DFT results

Crystal, Symmetry, Case, Theory, Volume [Å³/atom], measured
titanium vanadium aluminum carbide (TiV4AlC2), P-6m2, -, MACE-MPA-0 (machine-learned potential), 12.4, -
CsYHgF6, P312, -1% uniaxial strain along [0001], r2SCAN, 22.3, -
hafnium platinum sulfide (Hf2PtS6), P-3m1, +1% strain applied along the [11-20] axis, r2SCAN+D3(BJ), 21.2, -
Rh, P63/mmc, "(0001) biaxial strain, ε = -1%", r2SCAN+SOC, 13.6, unstrained Rh (Fm-3m): volume = 13.75 Å³/atom (diffraction)
zinc gallium lead nitride (ZnGa2PbN4), Pmm2, -, PET-OMat-S (machine-learned potential), 13.4, -
SrCu2Te2, I4/mmm, -, PET-MAD-S 1.6 (machine-learned potential), 24.4, -
GeSi7, P3m1, "(10-10) biaxial strain, ε = -0.5%", GFN1-xTB (tight binding), 22.1, -
magnesium thallium selenide (MgTl2Se4), R-3m, -, r2SCAN+D3(BJ), 28.1, -
Sn3Si2Ge, Cm, -, r2SCAN+D3(BJ), 27.2, -
CClF3, Cmc21, pressurized to 6 GPa, HSE06+D3, 12.3, -
Ti3WZn2 intermetallic, P4/mmm, -, r2SCAN+SOC, 15.6, -
Sc2Ni3Pt, R-3m, -, SevenNet-l3i5 (machine-learned potential), 14.7, -
LiAgSe, Pmn21, -, PBEsol, 19.4, -
gamma-CuI, F-43m, pressurized to 2 GPa, LDA, 24.5, CuI (F-43m) at ambient pressure: volume = 27.74 Å³/atom (diffraction)
paramontroseite VO2, Pnma, -1% biaxial strain in the (001) plane, PBEsol, 10.3, unstrained VO2 (Pnma): volume = 11.21 Å³/atom (diffraction)
CsKScInCl6, R3, -, r2SCAN+rVV10, 30.9, -
rubidium sodium indium fluoride (Rb2NaInF6), I4/m, "(110) biaxial strain, ε = +2.4%", BLYP+D3(BJ), 17.4, -
barium strontium platinum silicide (BaSrPtSi), R3m, -, HSE06, 35.2, -
Ga2SeTe2, R-3m, -, optB88-vdW, 26.2, -
Li2CaOSe, P4/mmm, -, r2SCAN, 15.5, -
strontium bismuth indium oxide (SrBi2In2O7), R32, -, PBEsol, 19.2, -
Nb8Cu3Ag intermetallic, I4mm, -, PBEsol, 16.1, -
PtNiB2, Pmn21, -, vdW-DF3-opt1, 9.6, -
NbP4, C2/c, -, PBEsol, 17.0, -